First-principles data

Compound & Symmetry & System & experimental value & Method & Cell volume per atom [A^3/atom] \\
\hline
zinc-blende Si0.5Ge0.5 & - & - & - & optB88-vdW & 22 \\
ordered W0.75Mo0.25O3 & No. 25 & uniaxial strain ∥ [010]: +2.4% & - & PET-OMAD-S (machine-learned potential) & 14 \\
tetragonal HfO2 & - & - & HfO2 (P21/c): volume 11.53 Å³/atom (diffraction) & MS2 & 11 \\
Rh & - & - & volume 13.75 Å³/atom (diffraction) & DFT-PBEsol & 14 \\
NbRu2Al & No. 123 & - & NbRu2Al (Fm-3m): volume 14.43 Å³/atom (diffraction) & DFT-PBEsol & 15 \\
VSnSe4 & No. 164 & AFM, alternating (10-10) planes & - & PBE+D3(BJ) & 22 \\
V3S4 & No. 176 & uniaxial strain ∥ [11-20]: +1.6% & unstrained V3S4 (P63/m): volume 16.99 Å³/atom (295 K, diffraction) & CHGNet 0.3.0 (machine-learned potential) & 17 \\
Ti5Al2C3 MAX phase & - & biaxial ε∥ = -0.5%, (10-10) plane & - & DFT-PBEsol & 13 \\
InNbO4 & No. 115 & external pressure of 6 GPa & InNbO4 (P2/c) at ambient pressure: volume 11.96 Å³/atom (diffraction) & MACE-MPA-0 (machine-learned potential) & 11 \\
CaFe2PAs & No. 107 & - & - & LAK & 16 \\
ordered InSb0.75As0.25 & No. 215 & - & - & MACE-MPA-0 (machine-learned potential) & 35 \\
Sc2GaAl2P5 & No. 44 & - & - & DFT-PBEsol & 22 \\